DFT results

In experiments on unstrained NbSi2 (P6222), the volume is 14.60 Å³/atom (diffraction). PBE gives C11b niobium disilicide in I4/mmm (under biaxial strain of +0.5% in the (001) plane) a V/N of 15 Å³/atom.
PBE+D3(BJ) gives MgCdZn2S4 in P3m1 (+1.5% uniaxial strain along [11-20], other dimensions held) an orientationally averaged effective hole mass (harmonic average) of 0.547 m_0, a strain energy per atom of 1.486 meV per atom and a tension-positive uniaxial stress of 1.362 GPa.
PBE0 predicts that Al4TeSe2S in P3m1 (under biaxial strain of -1.5% in the (0001) plane) has a calculated E_g of 1.7 eV.
MACE-MPA-0 (machine-learned potential) predicts that V13Ni3 in P4/mmm has a G_Hill of 56.56 GPa, a modulus of elasticity (Hill average) of 154.9 GPa, a C11 of 261.8 GPa, a C12 of 162.9 GPa, a C13 of 165.8 GPa and a C33 of 261.5 GPa.
Experiment gives YNi2Si2 (I4/mmm) a volume of 14.97 Å³/atom (diffraction). r²SCAN+rVV10 gives YNi2Si2 in I4/mmm a V/N of 15 Å³/atom.
HSEsol predicts that In2ScAlN4 in P3m1 has a calculated E_g of 1.8 eV.
In the lab, unstrained RbCl (cubic, Fm-3m) shows a Poisson's ratio of 0.29 (polycrystal, 293 K). PBEsol predicts that RbCl in Fm-3m (on the lattice of KCl) has a ν_H of 0.367.
GFN1-xTB (tight binding) gives GeSi11 in R3 a C13 of 41.62 GPa, a C33 of 167.9 GPa and a C44 of 33.91 GPa.